Computed values

SrN<sub>3</sub>F [P2<sub>1</sub>/m, No. 11] | PET-MAD-S 1.6+D3(BJ) (machine-learned potential) | Hill-averaged shear modulus G<sub>H</sub> 19.38 GPa | VRH-averaged elastic modulus E 49.38 GPa | ν<sub>VRH</sub> 0.274 | polycrystalline longitudinal sound velocity 4.246 km s⁻¹ | transverse elastic wave velocity in the polycrystal 2.368 km s⁻¹ | elastic-constant Debye temperature T<sub>D</sub> 323.5 K
WMo5Al2 [P-4m2] | DFT (r2SCAN) | formation enthalpy -0.23 eV/atom
PbHg<sub>3</sub>S<sub>4</sub> [I-42m, No. 121] | hybrid DFT (HSE06) | computed energy band gap 1.61 eV
SnGe4C [I-4m2], at 2 GPa | hybrid DFT (HSE06) (remark: without LO-TO splitting) | highest phonon wavenumber at q = 0 (without LO–TO splitting) 528 1/cm
KBa<sub>2</sub>SbO [P4/mmm, No. 123] | DFT (PBEsol) | volume per atom 29.7 Å^3/atom
HfZrTi2N4 [I4/mmm] | hybrid DFT (HSE06) | density of states N(E) averaged over approximately E<sub>F</sub> ± 0.2 eV 0.328 states/eV per atom
SrPbBr<sub>3</sub>Cl [Pmm2, No. 25] | r²SCAN+rVV10 | computed energy band gap 3.09 eV
delafossite ScCuO<sub>2</sub> [R-3m, No. 166], +1% isotropic strain within the (11-20) plane | optB88-vdW | volume per atom 13.1 Å^3/atom; vs lab value: unstrained ScCuO2 (R-3m): volume 12.75 Å³/atom (diffraction)
Sc<sub>6</sub>LiCd<sub>2</sub>Ga<sub>3</sub> [Immm, No. 71] | hybrid DFT (HSE06) | formation enthalpy -0.46 eV/atom
Zr<sub>3</sub>WN<sub>4</sub> [Pmm2, No. 25] | PET-OMat-S (machine-learned potential) (remark: without LO-TO splitting) | highest phonon wavenumber at q = 0 (without LO–TO splitting) 626 1/cm
AgCuAl<sub>2</sub>Te<sub>4</sub> [I-4, No. 82] | DFT (PBEsol) | formation enthalpy -0.29 eV/atom
CaZnSn [P63mc] | hybrid DFT (HSE06) | lowest q = 0 optical phonon frequency ν<sub>opt</sub> (minus sign if imaginary) 89.22 1/cm